Simulation summary

Compound & Space group & System & Theory & Remark & Result & experiment \\
\hline
lithium niobite (LiNbO$_2$) & - & - & HSE & - & mean atomic volume 9.4 Å^3/atom & volume = 9.66 Å³/atom (diffraction) \\
hexagonal HgGaSe & P$\bar{6}$m2, hexagonal & - & MACE-MPA-0 (machine-learned potential) & - & mean atomic volume 31.5 Å^3/atom & - \\
trigonal GaBP$_2$ & P3m1, trigonal & - & PET-OMAD-S (machine-learned potential) & - & bulk modulus 106 GPa & - \\
rhombohedral MgCdZn$_3$S$_5$ & R3m, rhombohedral & -1% [1$\bar{1}$00] uniaxial strain & r2SCANh & - & calculated minimum vertical band gap 2.880 eV & - \\
tetragonal Ba$_3$Y$_2$S$_6$ & I4/mmm, tetragonal & - & DD-r2SCANH & - & calculated E$_g$ 3.21 eV & - \\
ZrNbSe2Te2 & P2/m & - & HSE06+D3(BJ) & - & lowest Γ-point phonon frequency excluding acoustic modes (imaginary reported as negative) 103.5 cm^-1 & - \\
hexagonal Ba$_2$SrBr$_6$ & P$\bar{6}$2m, hexagonal & - & vdW-DF3-opt1 & - & E$_{form}$ -2.56 eV/atom & - \\
gamma-tungsten trioxide & - & -2% [100] uniaxial strain & r²SCAN & without LO-TO splitting & highest-frequency Γ mode without LO–TO splitting 1073 cm^-1 & - \\